According to GFN1-xTB (tight binding), ordered Si0.5Ge0.5 in R-3m (at the lattice parameters of SiSn) has a K_0 of 57 GPa. According to PBEsol, Ir3Co3Al2 in P-6m2 has an atomic volume of 12.7 Å^3/atom. At the EAM (force field) level, hexagonal Laves phase TiFe2 (+2% isotropic strain within the (11-20) plane) shows an atomic volume of 13.6 Å^3/atom. When unstrained TiFe2 (P63/mmc) is measured, the volume is 12.89 Å³/atom (diffraction). According to r2SCAN+D3(BJ), PbHgS2 in R3m (under 4.5 GPa pressure) has an a-axis length of 3.874 Å, a lattice constant c of 20.37 Å, a crystal density of 8.880 g/cm³, a ⟨d_NN⟩ of 2.756 Å, a shortest S–neighbor distance in the first coordination shell of 2.697 Å and a longest S bond length in the first coordination shell of 2.915 Å. According to PBEsol, CsAsI4 in Cmmm (remark: doubtful) has a hole effective mass (harmonic mean over directions) of 0.899 mₑ. At the MS2 level, cubic BaZrO3 in Pm-3m (remark: doubtful: it includes the strain energy of another functional's geometry) shows a heat of formation of -3.49 eV/atom. Experimentally, it has a formation enthalpy of -423.2 kcal/mol (298 K). According to PET-OMat-S (machine-learned potential), Mn2PtNi5 in Cmmm (+2% uniaxial strain parallel to [100]) has an atomic volume of 12.0 Å^3/atom. At the PBEsol level, Li2BiVO6 in R3 shows a crystal density of 5.927 g/cm³, a ⟨d_NN⟩ of 1.890 Å, an a-axis length of 5.133 Å, a lattice constant c of 13.62 Å and an average distance from the V site to its 6 nearest neighbors of 1.897 Å. According to PET-OMat-S (machine-learned potential), Cs2GeCl3I3 in R3m has an atomic volume of 41.4 Å^3/atom. At the PBE level, ordered PbHf0.5Ti0.5O3 in I4/m (+0.8% isotropic strain within the (001) plane) shows an atomic volume of 13.5 Å^3/atom. According to PET-OMAD-S+D3(BJ) (machine-learned potential), Ga3Se2S in Cm has an atomic volume of 22.0 Å^3/atom. At the SevenNet-l3i5 (machine-learned potential) level, trigonal Te in P3121 shows a lowest optical phonon frequency at Γ (imaginary shown as negative) of 59.01 cm⁻¹.